{"formula": "MgNi2Al", "sg": "P63/mmc, hexagonal", "xc": "r²SCAN", "crystal density [g/cm3]": 5.086, "average nearest-neighbor distance [Å]": 2.446, "a [Å]": 4.042, "c-axis lattice parameter [Å]": 7.786, "mean bond length between the Mg site and its 8 nearest neighbours [Å]": 2.657}
{"formula": "Mg4Zn4S5Se3", "sg": "R3m, rhombohedral", "xc": "HSE06", "calculated smallest valence-to-conduction band gap at the same k-point [eV]": 2.918}
{"formula": "D022 TaAl3", "case": "(001) biaxial strain, ε = +1%", "xc": "r²SCAN", "cell volume per atom [Å³ per atom]": 16, "measured": "unstrained TaAl3 (I4/mmm): volume = 15.75 Å³/atom (293 K, diffraction)"}
{"formula": "ZrNbWN3", "sg": "P-3m1", "xc": "r²SCAN", "density of states within about 0.4 eV of the Fermi energy [states/eV per atom]": 0.359}